crystal & space group & system & method & remark & result & lab value \\
\hline
orthorhombic Ba$_3$Ti$_2$SnO$_9$ & Cmmm & at p = 10 GPa & CHGNet 0.3.0+D3(BJ) (machine-learned potential) & - & volume 13 Å³ per atom & - \\
ordered Mo$_{0.25}$W$_{0.75}$S$_2$ & - & two-dimensional crystal & DFT-PBE & - & mean electron effective mass 0.40 electron masses & - \\
cubic SrTiO$_3$ & Pm$\bar{3}$m & -4.5% strain applied along the [111] axis & DFT (LDA) & - & lowest optical phonon at the zone centre (negative if imaginary) 65.44 cm⁻¹; mean electronic relative permittivity 6.394 & unstrained SrTiO3 (perovskite, Pm-3m): electronic permittivity = 5.2 \\
cubic ZnFeCr$_4$S$_8$ & F$\bar{4}$3m & - & DFT-PBEsol & not the ground state & volume 17 Å³ per atom & - \\
monoclinic Hf$_2$ZrTiO$_8$ & P2/m & +0.5% strain applied along the [001] axis & DFT-PBEsol & - & longest distance from Hf to its first shell of neighbours 2.083 Å; mean transverse strain -0.191 % & - \\
Al4PAs3 & Amm2 & - & DFT (LDA) & - & volume 22 Å³ per atom & - \\
MoW$_2$Se$_6$ & - & two-dimensional crystal & Stillinger-Weber (force field) & - & lowest optical phonon at the zone centre (negative if imaginary) 139.2 cm⁻¹ & - \\
hexagonal close-packed W & - & - & LAK & - & volume 17 Å³ per atom & W (Im-3m): volume = 15.85 Å³/atom (diffraction) \\
hexagonal Mn$_3$Ni$_3$SbP$_2$ & P$\bar{6}$ & biaxially strained by +1.2% in the (0001) plane & DFT-PBE & - & volume 13 Å³ per atom & - \\
orthorhombic SiS2 & Ibam & -0.75% uniaxial strain along [010] & PET-MAD-S 1.6+D3(BJ) (machine-learned potential) & - & energy relative to the unstrained cell 0.037 meV/atom; uniaxial stress, positive in tension -0.057 GPa & - \\
cubic Na$_3$OCl & Pm$\bar{3}$m & +2% (111) biaxial strain, out-of-plane dimension fixed & DFT-PBEsol & - & mean distance to the nearest neighbour 2.455 Å; shortest distance from O to its first shell of neighbours 2.271 Å; longest distance from O to its first shell of neighbours 2.271 Å & - \\
orthorhombic ordered W$_{0.4}$Mo$_{0.6}$ & Fmmm & - & DFT-PBEsol & - & lattice constant a 3.140 Å; lattice constant b 4.442 Å; lattice constant c 22.24 Å; density 14.04 g/cm³; mean distance to the nearest neighbour 2.715 Å & - \\